Q: What does PBE give for TiSiO4 in Cmmm (-1% biaxial strain in the (001) plane)?
A: The average volume per atom is 9.2 Å³/atom.

Task: estimate the PBE result for TbNi2Sn3 in Pbcm.
Answer: average volume per atom 20.2 Å³/atom

Q: What does PET-OMat-S (machine-learned potential) give for WSnO5 in No. 31 (remark: doubtful)?
A: The average volume per atom is 14.6 Å³/atom.

Task: estimate the PBE result for ordered Hf0.75Ti0.25N in No. 25 (ε_[001] = -0.75%, uniaxial).
Answer: average volume per atom 11.2 Å³/atom

Task: estimate the PET-OMat-S (machine-learned potential) result for Al2Ga4ScYN8 in No. 119.
Answer: average volume per atom 12.6 Å³/atom

Q: What does GFN1-xTB (tight binding) give for TiN (biaxially strained by -0.75% in the (001) plane)?
A: The average volume per atom is 9.1 Å³/atom.
As measured, unstrained TiN (Fm-3m) has a volume of 9.51 Å³/atom (diffraction).

Task: estimate the rigid-ion Morse (force field) result for ZrGe2SiO8 in Cmmm (+1.6% biaxial strain in the (001) plane).
Answer: average volume per atom 10.2 Å³/atom

Task: estimate the CHGNet 0.3.0 (machine-learned potential) result for MnTiO3 in Imma (remark: not the ground state).
Answer: average volume per atom 10.8 Å³/atom
When MnTiO3 (R-3) is measured, the volume is 10.89 Å³/atom (diffraction).

Task: estimate the WC result for MoWC in No. 156.
Answer: average volume per atom 12.3 Å³/atom

Q: What does r2SCAN give for InI in No. 63?
A: The average volume per atom is 37.9 Å³/atom.
Experiment gives it a volume of 37.20 Å³/atom (diffraction).

Task: estimate the PET-OMat-S (machine-learned potential) result for Al3AsSb2 in No. 156 (ε_[11-20] = -1.5%, uniaxial).
Answer: average volume per atom 27.7 Å³/atom

Task: estimate the SevenNet-0 (machine-learned potential) result for ordered Sc0.5In0.5N in No. 156.
Answer: average volume per atom 15.3 Å³/atom